Simulation summary

monoclinic ScBiO₄ (space group P2/c, #13) was studied in vdW-DF, where its computed Eg (direct) equals 1.177 eV.
Within GGA-PBEsol, Ag3ZrF7 (space group Cm) is found to have a computed Eg (direct) of 1.535 eV.
tetragonal B₃N₂As (space group I4̄m2, #119) (under 7.5 GPa pressure) was studied in HSE12s, where its computed Eg (direct) equals 1.904 eV.
rhombohedral CdGa₄P₄Se (space group R3m, #160) (ε_[0001] = -0.5%, uniaxial) was studied in DD-r2SCANH, where its computed Eg (direct) equals 2.298 eV.
enargite Cu₃AsS₄ was studied in HSE12s, where its computed Eg (direct) equals 1.677 eV. Experiment gives Cu3AsS4 (Pmn21) a smallest direct gap of 1.44 eV (optical and photocurrent spectra).
rhombohedral SrTiF₆ (strontium hexafluorotitanate) (space group R3̄m, #166) was studied in DD-RSH-CAM, where its computed Eg (direct) equals 10.75 eV.
orthorhombic Cu₂SiS₂Se (space group Imm2, #44) was studied in HSE06, where its computed Eg (direct) equals 1.349 eV.
cubic Al₄N₃P (space group P4̄3m, #215) (under 12 GPa pressure) was studied in revPBE0 (remark: doubtful), where its computed Eg (direct) equals 1.324 eV.
monoclinic BiSeBr (bismuth selenobromide) (space group P2₁/m, #11) was studied in rVV10, where its computed Eg (direct) equals 1.211 eV. As measured, BiSeBr (Pnma) has a smallest direct gap of 1.54 eV (film, room-temperature photoluminescence peak).
Within HSE06, monoclinic Cs₄SiGeS₆ (space group Cm, #8) is found to have a computed Eg (direct) of 3.673 eV.
rhombohedral Cd₂Be₂S₃Se (space group R3m, #160) was studied in r2SCAN+rVV10, where its computed Eg (direct) equals 2.054 eV.
Within sX-LDA, tetragonal BeIn₂SiN₄ (space group I4̄2m, #121) is found to have a computed Eg (direct) of 2.111 eV.
Within HSE06, rhombohedral FrYSe₂ (space group R3̄m, #166) (uniaxial ε_[112̄0] = +1.6%, ε⊥ = 0) is found to have a computed Eg (direct) of 3.000 eV, a strain-induced change in total energy of 1.756 meV/atom and a uniaxial tensile stress (negative in compression) of 1.038 GPa.
Within HSE06, orthorhombic LaSe₂ (lanthanum diselenide) (space group Immm, #71) ((010) in-plane biaxial strain of +1.5%) is found to have a computed Eg (direct) of 2.047 eV, a strain-induced change in total energy of 3.348 meV/atom and a mean in-plane normal stress in the tension-positive convention of 1.181 GPa.
tetragonal GaAl₂As₃ (space group I4̄m2, #119) (under 2 GPa pressure) was studied in LDA, where its computed Eg (direct) equals 1.341 eV.
AgAlS2 (space group R3m) was studied in DD-RSH-CAM, where its computed Eg (direct) equals 2.933 eV. In experiments on AgAlS2 (I-42d), the band gap is 3.13 eV (single crystal, room-temperature gap).
cristobalite-like germanium diselenide (space group I4̄2d, #122) was studied in HSE06@PBE, where its computed Eg (direct) equals 2.521 eV. In experiments on GeSe2 (P21/c), the band gap is 2.5 eV (crystalline).
Within HSE06, tetragonal Sr₂GaNbO₆ (space group I4/m, #87) is found to have a computed Eg (direct) of 5.053 eV. As measured, it has a band gap of 3.8 eV (powder, diffuse reflectance).
Within r2SCAN+D4+SOC, rhombohedral InGa₂Al₂N₅ (space group R3m, #160) is found to have a computed Eg (direct) of 1.384 eV.
Zn2InNO2 (space group Cmc21) (on the lattice of Zn2GaNO2) was studied in sX-LDA, where its computed Eg (direct) equals 1.841 eV.
monoclinic SnBr₂I₂ (space group C2/c, #15) (under 4.5 GPa pressure) was studied in HSE06+D3(BJ), where its computed Eg (direct) equals 2.635 eV.
Within evGW@r2SCAN, ZrAs2O6F2 (space group P-3m1) (at 2 GPa) is found to have a computed Eg (direct) of 7.672 eV.
trigonal Hf₂PtS₅Se (space group P3m1, #156) (ε_[11̄00] = -1%, uniaxial) was studied in r2SCAN+D3(BJ)-ATM, where its computed Eg (direct) equals 1.569 eV.
Within TPSS, 2H-silicon ((0001) in-plane biaxial strain of -1.5%) is found to have a computed Eg (direct) of 1.514 eV. Experimentally, unstrained Si (phase not stated) has a smallest direct gap of 3.4 eV (4.2 K, at Γ point).